[GGA-PBEsol] rhombohedral Ag3AuSe2 (R32): computed band gap Eg = 0.00 eV; vs experiment: Ag3AuSe2 (I4132): band gap = 0.9 eV (powder, diffuse reflectance)